NiPt₃ (space group P4/mmm, tetragonal), ε_[001] = -0.8%, uniaxial by PBEsol → net spin moment 0.37 μB per atom
cubic ZrBaO₃ by PBEsol → Voigt–Reuss–Hill shear modulus 98.02 GPa, VRH Young's modulus 245.0 GPa, elastic modulus C11 323.8 GPa, elastic modulus C12 82.64 GPa, elastic modulus C44 85.31 GPa [measured: shear modulus 103 GPa (cubic perovskite), Young's modulus 240.5 GPa (polycrystal, 96% dense, 298 K)]
InGeSb (space group P6₃mc, hexagonal) by r2SCAN+rVV10 → calculated E_gap 0.00 eV
In₂Au₃Pd₂Ni₂ (space group P1̄, triclinic), ordered P1̄ structure with 43% unlike-atom pairs by MACE-MPA-0 (machine-learned potential) → E − E(Cm ordering) -13.46 meV/atom